First-principles data

## α-cristobalite O2Si in P41212
DFT (PBEsol) results
Hill shear modulus: 37.28 GPa
modulus of elasticity (Hill average): 73.89 GPa
c11: 67.33 GPa
c12: 9.39 GPa
c13: 3.76 GPa
c33: 51.95 GPa
measured: shear modulus = 39.1 GPa (α-cristobalite, 298 K, isotropic average), Young's modulus = 65.2 GPa (Hill average of Brillouin-scattering elastic constants), C11 = 59.4 GPa (Brillouin scattering), C12 = 3.8 GPa (single crystal, Brillouin scattering), C13 = -4.4 GPa (Brillouin scattering), C33 = 42.4 GPa (Brillouin scattering)

## orthorhombic Al2N4ScY in Pmm2, (001) plane strained biaxially by -3%, remaining dimensions unchanged
HSE03 results
calculated minimum vertical band gap: 1.558 eV

## Mg3Zn5O8 in Amm2
DFT-LDA results
remark: doubtful: it includes the strain energy of another functional's geometry
E_f: -2.10 eV per atom

## orthorhombic B2InN3 in Cmcm
DFT-LDA results
remark: doubtful: it includes the strain energy of another functional's geometry
E_f: -0.58 eV per atom

## TiTaMo6 in P4/mmm
SCAN results
density of states within about 0.2 eV of the Fermi energy: 0.546 states/eV per atom

## Au3AsSe3 in R3c
r2SCAN meta-GGA results
conduction-band effective mass: 0.28 m_0

## rock-salt PbSe in Fm-3m
DFT (PBE) results
Hill shear modulus: 27.34 GPa
modulus of elasticity (Hill average): 68.66 GPa
c11: 115.7 GPa
c12: 12.42 GPa
c44: 17.34 GPa
measured: shear modulus = 25.4 GPa, Young's modulus = 64.3 GPa (polycrystal, PECS sintered, resonant ultrasound spectroscopy), C11 = 124 GPa (300 K), C12 = 19 GPa (cubic), C44 = 16.42 GPa (rock salt, 195.8 K)

## Sc5GaN6 in C2/m
r2SCAN meta-GGA results
mh* (harmonic average over directions): 0.436 m_0

## GeC7 in P-43m
DFT (PBE) results
Hill shear modulus: 305.0 GPa
modulus of elasticity (Hill average): 693.7 GPa
c11: 672.0 GPa
c12: 141.9 GPa
c44: 335.0 GPa

## cubic HgSr in Pm-3m
PET-OMAD-S (machine-learned potential) results
polycrystalline longitudinal elastic wave velocity vl: 2.647 km/s
polycrystalline transverse sound velocity: 1.518 km/s
elastic Debye temperature θD: 161.6 K

## NbWS2Se2 in P3m1
rSCAN results
calculated bandgap: 0.00 eV

## tetragonal Br8FNTl12 in P4/m, +1.5% [001]/[100] shear strain
HSE06@PBE results
calculated bandgap: 1.68 eV

## monoclinic NiPdPt2Si4 in Pm, (001) plane strained biaxially by +2%, remaining dimensions unchanged
DFT (PBEsol) results
average nearest-neighbor distance ⟨dNN⟩: 2.390 Å
d_min(Si–first shell): 2.358 Å
maximum distance from Si to its first-shell neighbors: 2.777 Å

## trigonal CGeSi in P3m1
MACE-MPA-0 (machine-learned potential) results
atomic volume: 14.2 Å3/atom

## Ta2AsP in Imm2
DFT (PBEsol) results
density of states within about 0.2 eV of the Fermi energy: 0.142 states/eV per atom

## trigonal CaMn2Sb2 in P-3m1
DFT (PBE) results
highest spin moment of any atom: 3.832 Bohr magnetons
measured: ordered moment = 2.8 μB (trigonal CaAl2Si2-type, for Mn, neutron diffraction)

## rhombohedral COTiZn in R3m, (10-10) plane strained biaxially by +1.5%, remaining dimensions unchanged
DFT (PBE) results
average nearest-neighbor distance ⟨dNN⟩: 1.934 Å
d_min(O–first shell): 2.031 Å
maximum distance from O to its first-shell neighbors: 2.041 Å

## tetragonal Cd2Se3Sn2Te in P4/mmm, using the Sn2Ge2Se3Te cell parameters
DFT (PBEsol) results
density of states within about 0.2 eV of the Fermi energy: 0.191 states/eV per atom

## orthorhombic Hf2MgO5 in Cmcm, at 2.5 gigapascals
DFT (PBEsol) results
cell parameter a: 3.919 Å
unit-cell edge length b: 10.21 Å
lattice parameter c: 10.29 Å
crystallographic density Dx: 7.441 g/cm3
average nearest-neighbor distance ⟨dNN⟩: 2.001 Å
d_min(O–first shell): 1.960 Å

## trigonal ordered SnS0.5Se1.5 in P-3m1, under biaxial strain of +1% in the (0001) plane
r2SCAN+D3(BJ) results
cell parameter a: 3.823 Å
lattice parameter c: 24.38 Å
crystallographic density Dx: 5.450 g/cm3
average nearest-neighbor distance ⟨dNN⟩: 2.680 Å
d_min(S–first shell): 2.620 Å
maximum distance from S to its first-shell neighbors: 2.620 Å

## PbZnO2 in P4/nmm, +3% biaxial strain in the (001) plane, other dimensions held
DFT (PBEsol) results
average nearest-neighbor distance ⟨dNN⟩: 2.204 Å
d_min(Pb–first shell): 2.349 Å
maximum distance from Pb to its first-shell neighbors: 2.349 Å

## monoclinic GePbSi10 in Cm
DFT (PBEsol) results
E_f: 0.12 eV per atom

## orthorhombic CaO6SrZr2 in Cmmm
r2SCAN meta-GGA results
atomic volume: 13.6 Å3/atom

## hexagonal ReS4Ta in P-6m2, at 2 gigapascals
r2SCAN meta-GGA results
density of states within about 0.2 eV of the Fermi energy: 0.710 states/eV per atom

## orthorhombic PtSi2Zr in Pmma, using the TiPtSi2 cell parameters
r2SCAN meta-GGA results
density of states within about 0.2 eV of the Fermi energy: 0.501 states/eV per atom

## hexagonal BrCl2Tl3 in P-6m2
DFT (PBEsol) results
mh* (harmonic average over directions): 0.351 m_0

## cubic As2Cd2O7 in Fd-3m
PBE+D3 results
density of states within about 0.4 eV of the Fermi energy: 0.099 states/eV per atom

## BaCl2 in P-3m1
PBE+D3(BJ) results
Hill shear modulus: 6.00 GPa
modulus of elasticity (Hill average): 15.87 GPa
total energy with respect to the Pnma structure: 142.1 meV atom⁻¹
Poisson's ratio from the Hill-averaged bulk and shear moduli: 0.322

## cubic Al2O6ScY in Fm-3m
DFT-LDA results
calculated minimum vertical band gap: 1.723 eV

## monoclinic BiNiO6Sr3 in C2/c
PBE+U results
cell parameter a: 9.760 Å
unit-cell edge length b: 10.13 Å
lattice parameter c: 7.029 Å
lattice angle β of the conventional cell: 93.00 deg

## tetragonal ordered AlAs0.5Sb0.5 in P-4m2, ordered P-4m2 structure
DFT (PBEsol) results
atomic volume: 26.0 Å3/atom

## Cs3AuSe in P63/mmc, on the lattice of Cs3AuS
HSE06@PBE results
calculated minimum vertical band gap: 2.397 eV